First-principles data

## LuNi2B2C (I4/mmm), +1.5% uniaxial strain along [001]
SCAN+rVV10 results
V/N: 10.3 Å^3/atom

## Ta8Ag (I4/mmm)
HSE03 results
V/N: 18.0 Å^3/atom

## 2H-WS2 (P63/mmc)
rev-vdW-DF2 results
V/N: 18.1 Å^3/atom
experimental value: volume 17.68 Å³/atom (diffraction)

## Zr$_{4}$PdAu (Cmmm, orthorhombic)
SevenNet-l3i5 (machine-learned potential) results
V/N: 20.9 Å^3/atom

## Sc$_{2}$GeSe$_{4}$ (C2/m, monoclinic)
PET-MAD-S 1.6 (machine-learned potential) results
V/N: 24.5 Å^3/atom

## Hf$_{2}$Ti$_{2}$O (P$\bar{3}$m1, trigonal)
DFT-r2SCAN results
V/N: 16.4 Å^3/atom

## ScZrZn$_{2}$ (Amm2, orthorhombic)
DFT (LDA) results
V/N: 17.7 Å^3/atom

## ordered YSi$_{0.75}$Ge$_{1.25}$ (C2, monoclinic)
BEEF-vdW results
V/N: 21.1 Å^3/atom

## NaO$_{4}$Cl (I$\bar{4}$2m, tetragonal)
MACE-MPA-0 (machine-learned potential) results
V/N: 14.4 Å^3/atom
experimental value: NaO4Cl (Cmcm): volume 13.58 Å³/atom (diffraction)

## LiCrBr$_{4}$ (I$\bar{4}$, tetragonal)
PET-OMat-S (machine-learned potential) results
V/N: 34.9 Å^3/atom

## CuPdNi$_{2}$ (P2/m, monoclinic)
EAM (force field) results
V/N: 12.3 Å^3/atom

## KI$_{2}$ (C2/m, monoclinic)
DFT-HSE06 results
V/N: 50.6 Å^3/atom

## Mg3ZnO4 (P4/nmm), -0.75% biaxial strain in the (001) plane
DFT-r2SCAN results
V/N: 9.3 Å^3/atom

## B2 PdAl, biaxial ε$_{∥}$ = -1.2%, (001) plane
DFT-PBEsol results
remark: doubtful: the k-mesh, or the interpolation on it, may be too coarse
V/N: 14.0 Å^3/atom

## wurtzite GaP (P63mc)
DFT (LDA) results
V/N: 19.7 Å^3/atom
experimental value: GaP (F-43m): volume 20.24 Å³/atom (diffraction)

## Y$_{2}$NiAg (Amm2, orthorhombic)
DFT-r2SCAN results
V/N: 22.4 Å^3/atom

## AuAg4In (P3m1)
OFR2 results
V/N: 17.8 Å^3/atom

## ordered Cd$_{0.5}$Zn$_{0.5}$S$_{0.25}$Se$_{0.75}$ (Amm2, orthorhombic)
PET-MAD-S 1.6 (machine-learned potential) results
V/N: 24.8 Å^3/atom

## ordered HgSn$_{0.5}$Ge$_{0.5}$As$_{1.5}$P$_{0.5}$ (P1, triclinic)
DFT-PBEsol results
V/N: 25.8 Å^3/atom

## TiCrRu4Ir2 (Cmmm)
rMS-RPBEl results
V/N: 13.6 Å^3/atom

## delafossite copper aluminum oxide (R$\bar{3}$m, rhombohedral)
DFT (LDA) results
V/N: 9.6 Å^3/atom
experimental value: volume 10.04 Å³/atom (diffraction)

## RaSr$_{2}$S$_{3}$ (P$\bar{3}$m1, trigonal)
DFT-r2SCAN results
V/N: 30.3 Å^3/atom

## SrClI (P4/nmm, tetragonal)
PET-MAD-S 1.6 (machine-learned potential) results
V/N: 31.8 Å^3/atom

## MgB$_{2}$C$_{2}$ (Pnnm, orthorhombic)
WC results
V/N: 9.2 Å^3/atom

## PtAgC$_{4}$N$_{4}$ (Cmcm, orthorhombic)
r2SCAN+rVV10 results
V/N: 17.6 Å^3/atom

## SbAs$_{3}$O$_{4}$F$_{4}$ (P1, triclinic)
HSE06+D3(BJ) results
V/N: 17.0 Å^3/atom

## ordered GaSb$_{0.75}$P$_{0.25}$ (P$\bar{4}$3m, cubic)
PET-OMat-S (machine-learned potential) results
V/N: 27.6 Å^3/atom

## Ga$_{7}$As$_{6}$P (I$\bar{4}$m2, tetragonal)
DFT-r2SCAN results
V/N: 22.4 Å^3/atom

## indium phosphide (P6$_{3}$/mmc, hexagonal)
DFT-r2SCAN results
V/N: 21.1 Å^3/atom
experimental value: InP (F-43m): volume 25.27 Å³/atom (diffraction)

## WSi (P4/nmm, tetragonal), uniaxial [100] strain of -1%
DFT-r2SCAN results
V/N: 13.9 Å^3/atom

## Cd$_{2}$MnS$_{3}$ (P6$_{3}$mc, hexagonal)
PET-OMat-S (machine-learned potential) results
remark: not the ground state
V/N: 24.8 Å^3/atom

## Ca$_{4}$GeP (P4/mmm, tetragonal)
DFT-HSE06 results
V/N: 28.7 Å^3/atom